First-principles data

## perovskite KMgF3 (Pm-3m)
PET-OMat-S (machine-learned potential) results
vL (polycrystal): 6.426 km s⁻¹
polycrystalline transverse sound velocity: 3.775 km s⁻¹
elastic Debye temperature θD: 525.6 K
experiment: longitudinal speed of sound 6.683 km/s (cubic perovskite, 298 K, Hill average of single-crystal elastic constants, ultrasonic pulse), transverse speed of sound 3.938 km/s (perovskite, single crystal, 298 K, Hill average of single-crystal constants, ultrasonic pulse), Debye temperature 557 K (cubic perovskite, 298 K, from elastic constants, from room-temperature elastic constants, Hill average, ultrasonic pulse)

## fcc titanium
MEAM (force field) results
vL (polycrystal): 6.159 km s⁻¹
polycrystalline transverse sound velocity: 3.216 km s⁻¹
elastic Debye temperature θD: 411.5 K
experiment: Ti (P63/mmc): longitudinal speed of sound 6.07 km/s (polycrystal, 295 K), transverse speed of sound 3.2 km/s (293 K), Debye temperature 430 K (approximate)

## cubic barium zirconium oxide, initial space group: Pm-3m
rigid-ion Morse (force field) results
vL (polycrystal): 7.170 km s⁻¹
polycrystalline transverse sound velocity: 4.096 km s⁻¹
elastic Debye temperature θD: 552.2 K
experiment: Debye temperature 544 K (from elastic constants, ultrasonic pulse echo)

## L12 TiPt3, fixed TiAl3 cell
GGA-PBEsol results
vL (polycrystal): 4.608 km s⁻¹
polycrystalline transverse sound velocity: 2.513 km s⁻¹
elastic Debye temperature θD: 335.4 K

## rock-salt indium mononitride (Fm-3m)
GGA-PBEsol results
vL (polycrystal): 6.140 km s⁻¹
polycrystalline transverse sound velocity: 3.516 km s⁻¹
elastic Debye temperature θD: 501.1 K
near-Fermi-level density of states (DOS, window half-width ≈ 0.2 eV): 0.009 states/eV per atom
experiment: InN (wurtzite, P63mc): Debye temperature 660 K (calorimetric, calorimetry)

## SrSnTi2O6 (Fm-3m)
SevenNet-0 (machine-learned potential) results
vL (polycrystal): 7.293 km s⁻¹
polycrystalline transverse sound velocity: 4.064 km s⁻¹
elastic Debye temperature θD: 583.8 K

## TiGe (F-43m), fixed SnGe cell
PET-OMat-S (machine-learned potential) results
vL (polycrystal): 2.761 km s⁻¹
polycrystalline transverse sound velocity: 0.307 km s⁻¹
elastic Debye temperature θD: 33.71 K

## TiTaMo2 (Fm-3m)
MACE-MPA-0 (machine-learned potential) results
vL (polycrystal): 4.748 km s⁻¹
polycrystalline transverse sound velocity: 2.040 km s⁻¹
elastic Debye temperature θD: 269.5 K

## cubic strontium hafnium oxide
PET-OMat-S (machine-learned potential) results
vL (polycrystal): 6.305 km s⁻¹
polycrystalline transverse sound velocity: 3.646 km s⁻¹
elastic Debye temperature θD: 497.9 K
experiment: SrHfO3 (orthorhombic perovskite, Pnma): longitudinal speed of sound 6118 m/s (ceramic, 298 K, 91% dense, ultrasonic pulse-echo), transverse speed of sound 3531 m/s (ceramic, 298 K, 91% dense, ultrasonic pulse-echo), Debye temperature 490 K (ceramic, from elastic constants, 91% dense, ultrasonic pulse-echo)

## VNiSi (F-43m)
MACE-MPA-0 (machine-learned potential) results
vL (polycrystal): 6.694 km s⁻¹
polycrystalline transverse sound velocity: 3.314 km s⁻¹
elastic Debye temperature θD: 462.7 K

## Al3AsSb2 (Imm2)
GGA-PBEsol results
vL (polycrystal): 4.973 km s⁻¹
polycrystalline transverse sound velocity: 2.781 km s⁻¹
elastic Debye temperature θD: 307.0 K

## antifluorite Mg2Sn (Fm-3m)
vdW-DF-cx results
vL (polycrystal): 4.833 km s⁻¹
polycrystalline transverse sound velocity: 2.893 km s⁻¹
elastic Debye temperature θD: 321.0 K
experiment: Debye temperature 340 K (from elastic constants, from measured elastic constants)

## galena (lead monosulfide) (Fm-3m)
GGA-PBEsol results
vL (polycrystal): 3.672 km s⁻¹
polycrystalline transverse sound velocity: 2.068 km s⁻¹
elastic Debye temperature θD: 232.5 K
experiment: longitudinal speed of sound 3450 m/s, or 3.45 km/s (300 K, ultrasonic pulse-echo), transverse speed of sound 1900 m/s (300 K, ultrasonic pulse-echo), Debye temperature 227 K (200 K, calorimetric)

## Pd3Fe (Pm-3m), on the lattice of Ni3Fe
MACE-MPA-0 (machine-learned potential) results
vL (polycrystal): 7.866 km s⁻¹
polycrystalline transverse sound velocity: 3.698 km s⁻¹
elastic Debye temperature θD: 554.5 K

## ordered Ga0.25Sc0.75N (P-43m)
PET-OMat-S (machine-learned potential) results
vL (polycrystal): 7.377 km s⁻¹
polycrystalline transverse sound velocity: 3.611 km s⁻¹
elastic Debye temperature θD: 501.8 K

## Cs4SnPb3Br12 (Im-3m)
MACE-MPA-0 (machine-learned potential) results
vL (polycrystal): 2.697 km s⁻¹
polycrystalline transverse sound velocity: 1.377 km s⁻¹
elastic Debye temperature θD: 131.1 K